DFT results

crystal & symmetry & system & method & remark & result & observed \\
\hline
orthorhombic nickel(II) selenate (NiSeO₄) & Cmcm, No. 63 & - & HSE & - & calculated widest gap near the Fermi level 4.082 eV; calculated gap between filled and empty levels 4.082 eV; largest spin moment on one atom 1.755 μB & - \\
orthorhombic SrCaMnSe₃ (strontium calcium manganese selenide) & Cmcm, No. 63 & V_Se[0] center (6-fold site), periodic cell with 36 atoms & PBE0 & not the ground state & calculated widest gap near the Fermi level 2.345 eV; calculated gap between filled and empty levels 2.345 eV; net spin moment of the cell 30 μB; largest spin moment on one atom 4.510 μB & - \\
monoclinic CsGaSe₂ (cesium gallium selenide) & C2, No. 5 & I_Se center (6-fold site), 1 out of 16 & DD-r²SCANH & doubtful & calculated widest gap near the Fermi level 2.343 eV & - \\
orthorhombic Y₂S₂Se & Immm, No. 71 & Cl_S center, 1 out of 14 & GGA-PBEsol & - & calculated widest gap near the Fermi level 1.713 eV; calculated gap between filled and empty levels 0.000 eV & - \\
Cd7HgS2Se6 & P3m1 & neutral S vacancy (next to 4 Cd), 32-atom cell & r²SCAN & - & calculated widest gap near the Fermi level 1.353 eV; calculated gap between filled and empty levels 1.353 eV & - \\
BaOsTeO6 & P312 & neutral O vacancy, 27-atom cell & rSCAN & - & calculated widest gap near the Fermi level 0.396 eV; calculated gap between filled and empty levels 0.231 eV & - \\
orthorhombic ordered CdS₀.₆₂₅Se₀.₁₂₅Te₀.₂₅ & Pmm2, No. 25 & V_Cd[0] center (site 1 of 6), periodic cell with 32 atoms & r²SCAN & doubtful: the moment doesn't fit the electron count, so bands are partly filled on this k-mesh & calculated widest gap near the Fermi level 1.075 eV; calculated gap between filled and empty levels 0.000 eV & - \\
Be2BO3F & R-3c & H substituting for O, 1 in 18 & DSH & doubtful & calculated widest gap near the Fermi level 4.666 eV & - \\
CuHg2GaS4 & I-4 & Ag substituting for Hg (site 2 of 2), 25% Ag & r²SCAN+D3(BJ) & - & calculated widest gap near the Fermi level 0.531 eV; calculated gap between filled and empty levels 0.000 eV & - \\
rhombohedral ordered Cd₀.₄Zn₀.₆S₀.₂Se₀.₈ & R3m, No. 160 & V_Zn[0] center (site 1 of 3), periodic cell with 30 atoms & HSE12s & doubtful: the moment doesn't fit the electron count, so bands are partly filled on this k-mesh & calculated widest gap near the Fermi level 1.647 eV; calculated gap between filled and empty levels 0.000 eV; net spin moment of the cell 1 μB; largest spin moment on one atom 0.390 μB & - \\
monoclinic GaCd₂AgS₂Se₂ & Cm, No. 8 & Te_Se center (next to 3 Cd and 1 Ga), 1 out of 8 & HSE & - & calculated widest gap near the Fermi level 0.877 eV; calculated gap between filled and empty levels 0.877 eV & - \\
rhombohedral Na₃CrH₆ (sodium chromium hydride) & R-3, No. 148 & - & LDA & - & calculated widest gap near the Fermi level 1.769 eV; calculated gap between filled and empty levels 1.769 eV & - \\
AgGaS2 & Pna21 & Se substituting for S (site 2 of 2), 1 in 16 & DD-RSH-CAM & - & calculated widest gap near the Fermi level 2.821 eV; calculated gap between filled and empty levels 2.821 eV & AgGaS2 (Pna21): band gap = 2.7 eV (nanostructure, 295 K, optical absorption) \\
MnVP2O8F2 & P-1 & neutral F vacancy, 28-atom cell & HISS & doubtful & calculated widest gap near the Fermi level 2.197 eV & - \\
BaSnO3 & Imma & - & HISS & doubtful & calculated widest gap near the Fermi level 3.954 eV; calculated gap between filled and empty levels 3.954 eV & BaSnO3 (perovskite, Pm-3m): band gap = 3.1 eV \\
rhombohedral NaInSe₂ (sodium indium selenide) & R-3m, No. 166 & Pb_In center, 1 out of 7 & HSE & doubtful: a hybrid seldom loses a moment, so this one has probably kept a false state from its start & calculated widest gap near the Fermi level 1.329 eV; calculated gap between filled and empty levels 0.000 eV; net spin moment of the cell 0.000 μB; largest spin moment on one atom 0.000 μB & - \\
zircon-type yttrium vanadate & - & Na_Y center, 1 out of 6 & HLE17 & - & calculated widest gap near the Fermi level 2.730 eV; calculated gap between filled and empty levels 0.000 eV & undoped YVO4 (I41/amd): band gap = 3.8 eV \\
tavorite LiFeSO4F & P-1 & neutral Fe vacancy (site 1 of 2), 32-atom cell & HSE & - & calculated widest gap near the Fermi level 1.804 eV; calculated gap between filled and empty levels 0.572 eV; net spin moment of the cell 6 μB; largest spin moment on one atom 4.143 μB & - \\
triclinic AsNbO₄ & P-1, No. 2 & - & DD-r²SCANH & - & calculated widest gap near the Fermi level 4.478 eV; calculated gap between filled and empty levels 4.478 eV & - \\
rhombohedral CaAgF₃ (calcium silver fluoride) & R3c, No. 161 & V_Ca[0] center, periodic cell with 30 atoms & HSE & doubtful: the run may have ended in a false, metastable or unconverged electronic or spin state & calculated widest gap near the Fermi level 3.371 eV; calculated gap between filled and empty levels 0.470 eV & - \\
orthorhombic silver potassium carbonate (KAgCO₃) & Ibca, No. 73 & F_O center (4-fold site), 1 out of 12 & HSE & - & calculated widest gap near the Fermi level 1.652 eV; calculated gap between filled and empty levels 0.838 eV; net spin moment of the cell 1 μB; largest spin moment on one atom 0.076 μB & - \\
orthorhombic strontium tin oxide (SrSnO₃) & C222₁, No. 20 & V_Sr[0] center (5-fold site), periodic cell with 40 atoms & GW (G₀W₀@r²SCAN) & doubtful & calculated widest gap near the Fermi level 2.657 eV & undoped SrSnO3 (Pnma): band gap = 4.0 eV (approximate value) \\
orthorhombic TlSn₂Br₅ (thallium tin bromide) & Fmmm, No. 69 & K_Tl center, 1 out of 4 & r²SCAN & - & calculated widest gap near the Fermi level 2.550 eV; calculated gap between filled and empty levels 2.550 eV & - \\
orthorhombic ordered Cd₀.₇₅Zn₀.₂₅S₀.₂₅Se₀.₇₅ & Amm2, No. 38 & - & HSE & - & calculated widest gap near the Fermi level 1.755 eV; calculated gap between filled and empty levels 1.755 eV & - \\
cubic trilithium niobate (Li₃NbO₄) & I-43m, No. 217 & - & HISS & - & calculated widest gap near the Fermi level 6.491 eV; calculated gap between filled and empty levels 6.491 eV & - \\
cubic K₂LiAlH₆ (potassium lithium aluminum hydride) & Fm-3m, No. 225 & - & RS-DDH & - & calculated widest gap near the Fermi level 4.391 eV; calculated gap between filled and empty levels 4.391 eV & - \\
rhombohedral ordered Cd₀.₇₅Zn₀.₂₅S₀.₇₅Te₀.₂₅ & R3m, No. 160 & - & HSE & - & calculated widest gap near the Fermi level 1.732 eV; calculated gap between filled and empty levels 1.732 eV & - \\
orthorhombic ordered ZnS₀.₇₅Te₀.₂₅ & Amm2, No. 38 & - & vdW-DF2 & - & calculated widest gap near the Fermi level 0.772 eV; calculated gap between filled and empty levels 0.772 eV & - \\
AgBC4N4 & P-43m & Cr substituting for B, 1 in 4 & WC & - & calculated widest gap near the Fermi level 1.784 eV; calculated gap between filled and empty levels 0.000 eV & - \\
orthorhombic zinc gallium oxide (ZnGa₂O₄) & Imma, No. 74 & V_Zn[0] center, periodic cell with 28 atoms & r²SCAN & - & calculated widest gap near the Fermi level 1.894 eV; calculated gap between filled and empty levels 0.000 eV & - \\
monoclinic MgPb₇Se₈ (magnesium lead selenide) & C2/m, No. 12 & Sb_Se center (site 4 of 4), 12.5% Sb doping & MS-PBEl & - & calculated widest gap near the Fermi level 0.297 eV; calculated gap between filled and empty levels 0.000 eV & - \\
Mg2NiO4 & Imma & - & GW (G₀W₀@HSE06) & - & calculated widest gap near the Fermi level 3.021 eV; calculated gap between filled and empty levels 3.021 eV & - \\